La2Pd4Al3Si in P-4m2, tetragonal, biaxially strained by +2.4% in the (100) plane by optB86b-vdW → density of states within about 0.2 eV of the Fermi level 0.642 states/eV per atom
Zr2Hf2S7Se in Cm, monoclinic by HSE06 → computed band gap 1.13 eV
NiPbH6 in R-3m, rhombohedral by vdW-DF-cx → computed smallest direct gap 2.464 eV
SbGaSe2Te in R3m, rhombohedral, P = 8 GPa by rev-vdW-DF2 → volume 22.8 Å³ per atom
CuAlSiTe4 in I-4, tetragonal by HSE06 → computed band gap 1.81 eV
SrV2O4 in Cmcm, orthorhombic, at the lattice parameters of CaV2O4 by optPBE-vdW → density of states within about 0.4 eV of the Fermi level 0.476 states/eV per atom
Au4TeSe5 in I4/m by r²SCAN → formation energy 0.06 eV per atom
MgGeSe3 in Pnma by HSE06 → computed band gap 0.34 eV
NbWSe4 in Pm by r2SCAN+D3(BJ) → bulk modulus 51 GPa
CdCr2GeO6 in R3, on the lattice of CdCr2SnO6 by r²SCAN → shear modulus (Hill average) 83.76 GPa, Young's modulus (Hill average) 213.2 GPa, elastic constant C11 288.9 GPa, elastic constant C12 118.1 GPa, elastic constant C13 88.38 GPa, elastic constant C33 250.2 GPa
AuAlS2 in P42/m by PBEsol (remark: doubtful: it relaxed to a cell whose proportions differ from the given one's by over 8%) → volume 25.0 Å³ per atom
Cu4Ge2TeSSe4 in Cm, monoclinic, (010) in-plane biaxial strain of -3%, no out-of-plane cell relaxation by HSE06 → mean distance to the nearest neighbour 2.331 Å, shortest distance from Te to its first shell of neighbours 2.499 Å, longest distance from Te to its first shell of neighbours 2.593 Å
Al2In2NPAs2 in Aem2, orthorhombic by r²SCAN → volume 21.2 Å³ per atom
Na4GaCl5 in C2/m, monoclinic by PET-OMat-S (machine-learned potential) → formation energy -1.72 eV per atom
Ce2PdPt5Al4 in Cmmm, orthorhombic by rev-vdW-DF2+SOC → largest spin moment on one atom 0.589 μB, largest orbital moment on one atom, in size 0.732 μB
SeO2 in Pmc21, orthorhombic, P = 2 GPa by PET-OMAD-S+D3(BJ) (machine-learned potential) → volume 12.7 Å³ per atom; vs observed: SeO2 (P42/mbc) at ambient pressure: volume = 14.75 Å³/atom (286 K, diffraction)
Ca2IrNi3P4 in P-4m2, tetragonal, P = 16 GPa by r2SCAN+SOC → density of states within about 0.2 eV of the Fermi level 0.434 states/eV per atom
BaSr3Au4Si4 in C2/m, monoclinic by PBEsol → formation energy -0.64 eV per atom
ZrSeTe in I212121, orthorhombic by mBJ → median energy of the optical transitions 3.811 eV
Al4N3P in Cm, monoclinic by LDA → electron effective mass 0.28 electron masses
Cd2Be3O5 in I-4m2 by MS0 (remark: doubtful: it includes the strain energy of another functional's geometry) → formation energy -1.98 eV per atom
In3Y4Fe2 in P2/m, monoclinic by PBEsol → longitudinal speed of sound in a polycrystal 4.089 km/s, transverse speed of sound in a polycrystal 2.230 km/s, elastic Debye temperature 262.4 K
LuSe5 in Cmcm, +3% biaxial strain in the (010) plane by HSE06+D3(BJ) → computed band gap 0.00 eV
MgAl2P2 in P63/mmc, hexagonal by HSE06 → computed band gap 0.28 eV
C7H6P2 in P21, monoclinic by GLLB-SC (remark: doubtful) → electron effective mass 3.50 electron masses
Na2AlH5 in P4/mmm, tetragonal, (110) in-plane biaxial strain of +3.6%, no out-of-plane cell relaxation by DD-PBE0 → computed smallest direct gap 4.594 eV, median energy of the optical transitions 9.453 eV
RbMgLiTe2 in I-4m2 by HSE06 → formation energy -1.19 eV per atom
InGa3Al2N6 in C222, orthorhombic, biaxially strained by -1% in the (001) plane by GW (G0W0 from PBEsol) → computed band gap 2.98 eV
CClN in I4mm, tetragonal, P = 1.5 GPa by vdW-DF3-opt1 → computed band gap 4.58 eV
Co4GeSi in P4/mmm, tetragonal by MS-B86bl (remark: doubtful: it includes the strain energy of another functional's geometry) → formation energy 0.01 eV per atom
K3NbSe2Te2 in Fmm2 by PET-OMat-S (machine-learned potential) → lowest optical phonon at the zone centre (negative if imaginary) 41.19 cm⁻¹
Ag2CdSiS2Se2 in C2, monoclinic by TASK → electron effective mass 0.22 electron masses